With r²SCAN, we obtain for N5 Nb3(100) surface in No. 63 a surface energy of 1.2 J/m².
With r²SCAN, we obtain for V7Te in Pm-3 a density of 7.12 g/cm³, an energy above competing phases of 57 meV/atom, a cohesive energy of 4.47 eV/atom and a states at Fermi level of 0.65 per eV per atom.
Calculations on B6 Ba2 Ca1 O12 in No. 148 with r²SCAN yield a density of 3.63 g/cm³, an energy above competing phases of -10 meV/atom and a cohesive energy of 6.60 eV/atom.
Calculations on C6 Th2 Y1 in No. 15 with r²SCAN yield a bulk modulus of 112 GPa.
Calculations on C16 Zr₂Ni(101) surface (nonmagnetic calculation) with r²SCAN yield a work function of 3.5 eV.
With r²SCAN, we obtain for C3 Ga2 Hf6 Pb3 in No. 164 a density of 11.73 g/cm³, an energy above competing phases of 47 meV/atom, a cohesive energy of 6.03 eV/atom and a states at Fermi level of 0.25 per eV per atom.
Calculations on As3 Cu1 Sn2(010) surface in No. 9 with RPBE (remark: relaxed again to a volume 9% larger than its try's) yield an adsorption energy of H by RPBE of -0.15 eV.
Calculations on the (10-10) surface of SnTa4O11 in P6322 with r²SCAN yield a surface energy of 1.2 J/m².
With r2SCAN+rVV10, we obtain for Ca1 Cu2 S2 in No. 164 a volume of 17 Å³ per atom.
Calculations on MnP-type RhSb with r²SCAN yield a volume of 19 Å³ per atom. In experiments on it, the volume is 18.26 Å³/atom (diffraction).
Calculations on ordered TiGe₀.₂₅Si₀.₇₅(014) surface in No. 11 with r²SCAN yield a surface energy of 1.5 J/m².
Calculations on GdTiNbO6 in P21/c with r²SCAN (remark: the magnetic order is undecided) yield a largest atomic moment of 6.86 μB, a magnetisation of 0.00 T and a lead of parallel spins over the best other order of -1 meV per magnetic atom.